Within HSE06, sodium incorporated on the barium sublattice in SrSi2-type BaSi2 (1 out of 8) is found to have a theoretical largest E_g near the Fermi energy of 0.318 eV and a theoretical gap between the highest occupied and lowest unoccupied levels of 0.000 eV. In experiments on undoped BaSi2 (Pnma), the band gap is 1.24 eV (diffuse reflectance).

The (11-20) surface plane of titanium vanadium nitride (TiVN) (P3m1) (thickness t = 7.2 Å) was studied in optB88-vdW, where its E_vac − E_F equals 3.01 eV.

Bromine incorporated on the chlorine sublattice (2-fold site) in tetragonal perovskite CsSrCl3 (1 out of 18) was studied in HSE06, where its substitution energy equals 0.38 eV.

Within MACE-MPA-0 (machine-learned potential), CuAu3Ag6 (C2) is found to have an enthalpy of formation of -0.01 eV atom⁻¹.

Copper incorporated on the zinc sublattice (site 1 of 3) in magnesium zinc oxide (MgZn5O6) (P2) (1 out of 10) was studied in HSE06, where its theoretical largest E_g near the Fermi energy equals 2.684 eV, its theoretical gap between the highest occupied and lowest unoccupied levels equals 2.684 eV, its total spin moment per cell equals 1 μB and its highest spin magnetic moment among all atomic sites equals 0.769 μB.

The (0001) surface plane of Ca-Pt-Pd compound Ca4Pt2Pd (R-3m) (thickness t = 7.9 Å) was studied in r2SCAN, where its E_vac − E_F equals 2.44 eV.

Within LDA, Hf4S5Se3 (P3m1) is found to have a theoretical largest E_g near the Fermi energy of 0.544 eV and a theoretical gap between the highest occupied and lowest unoccupied levels of 0.544 eV.

Mg12B23C (C2/m) (short dopant–dopant distance) was studied in HSE06, where its density of states within about 0.4 eV of the Fermi energy equals 0.168 states/eV per atom.

The (10-10) surface plane of rhenium oxide (ReO3) (P6/mmm) (thickness t = 15.4 Å) was studied in HSE06, where its theoretical bandgap equals 0.00 eV. As measured, bulk ReO3 (Pm-3m) has a band gap of 0 eV (a metal, no gap).

A neutral Cl interstitial in MnNiCl6 (P-31m) (24-atom cell, from the pure elements) was studied in LDA (remark: doubtful: it includes the strain energy of another functional's geometry), where its formation enthalpy equals 0.46 eV.

K3NaFe2O8 (P-3m1) was studied in PBEsol, where its highest spin magnetic moment among all atomic sites equals 1.226 μB.

Zn8Se4Te3S (R3m) was studied in PBEsol, where its CBM effective mass equals 0.09 m_0.

The (010) surface plane of cesium beryllium oxide (Cs2BeO2) (C2/m) (thickness t = 8.8 Å) was studied in HSEsol, where its electron affinity χ equals 0.91 eV.

The (010) surface plane of Ag2SiTe3 (P21/c) (thickness t = 7.3 Å) was studied in r2SCAN, where its theoretical direct band gap equals 0.820 eV.

Within PBEsol, Cs2VOF5 (I4mm) is found to have a lowest q = 0 optical phonon frequency ν_opt (minus sign if imaginary) of 52.53 cm-1.

Within PBEsol, a (001) surface slab of titanium arsenide (Ti2As) (approx. thickness 14 Å, Zr instead of the outermost Ti) is found to have a mean nearest-neighbour distance of 2.606 angstrom, a vertical height h between the lowest and highest atoms of 12.23 angstrom and a distance from a substituent to the closest unsubstituted atom of the slab of 2.655 angstrom.

Within OFR2, a neutral silver vacancy (site 4 of 4) in Ag-Ga-Sn compound Ag9Ga2Sn (P4/mmm) (24-atom simulation cell, with respect to the elemental phases) (remark: doubtful: it includes the strain energy of another functional's geometry) is found to have a formation enthalpy of 0.55 eV.

Ruthenium incorporated on the zinc sublattice in kesterite Cu2ZnGeS4 (1 out of 4) was studied in PET-OMat-S (machine-learned potential), where its substitution energy equals 2.38 eV.

Within r2SCAN, the (010) surface plane of cobalt aluminum silicide (Co4Al5Si) (C2/m) (thickness t = 4.0 Å) is found to have an E_surf of 2.00 J/m^2.

Cu2HgSiS2TeSe (P1) was studied in PBEsol, where its mixing energy relative to Cu2HgSiS2Se2 and Cu2HgSiS2Te2 in the C2 structure equals 6.140 meV/atom.

Gd3YCu2O8 (Amm2) was studied in r2SCAN, where its enthalpy of formation equals -2.90 eV atom⁻¹.

A neutral zinc antisite on the nitrogen site in scandium zinc nitride (Sc3ZnN) (Imma) (periodic cell with 30 atoms) was studied in HISS (remark: doubtful: the moment doesn't fit the electron count, so bands are partly filled on this k-mesh), where its theoretical gap between the highest occupied and lowest unoccupied levels equals 0.000 eV, its total spin moment per cell equals 0.750 μB and its highest spin magnetic moment among all atomic sites equals 0.092 μB.

the Mn-Fe-Zn-Al compound Mn3FeZn2Al2 (Fmmm) was studied in r2SCAN, where its density of states within about 0.4 eV of the Fermi energy equals 0.488 states/eV per atom, its spin polarisation in the vicinity of the Fermi level equals -36.41 %, its arithmetic mean of the Voigt and Reuss shear moduli equals 74.00 GPa, its Young's modulus (Voigt–Reuss–Hill average) equals 183.1 GPa, its highest spin magnetic moment among all atomic sites equals 3.272 μB and its mixing energy relative to Fe2ZnAl and Mn2ZnAl in the P4/mmm structure equals -8.052 meV/atom.

indium aluminum selenide (InAlSe2) (I4/mcm) was studied in SG4 (remark: without LO-TO splitting), where its maximum zone-center phonon frequency (no LO-TO splitting) equals 426 cm-1.